crystal  space group  system  theory  remark  formation energy from the elements [eV/atom]  measured
Ru6HfGe4  P-6m2  -  PET-OMat-S (machine-learned potential)  -  -0.22  -
SnSc₂Se₂Te₂  No. 5  C2 ordering  revTPSS  doubtful: it includes the strain energy of another functional's geometry  -1.09  -
Cd₅MgS₃Se₃  No. 156  -  r2SCAN meta-GGA  -  -0.90  -
PdCoIn₄  No. 123  -  DFT (PBEsol)  -  -0.17  -
HfNb3Pt8  Immm  -  DFT (PBEsol)  -  -0.77  -
Zr2MnIr2NiAl2  P-4m2  -  PET-OMat-S (machine-learned potential)  -  -0.70  -
Gd₃Si₂  No. 127  -  DFT (PBEsol)  -  -0.75  -
TaTiSi  No. 129  -  r2SCAN+rVV10  doubtful: it includes the strain energy of another functional's geometry  -0.54  -
rutile-type PdF₂  -  initial structure: rutile  PET-MAD-S 1.6 (machine-learned potential)  -  -1.25  formation enthalpy -495 kJ/mol (at 298 K, by solution calorimetry)
C₄H₆Cl₁₀Ge₄  No. 2  -  rVV10  -  -0.61  -
YTi₂Al₄  No. 139  -  DFT-LDA  doubtful: it includes the strain energy of another functional's geometry  -0.44  -
InB₃P₃As  No. 8  -  LAK  doubtful: it includes the strain energy of another functional's geometry  0.08  -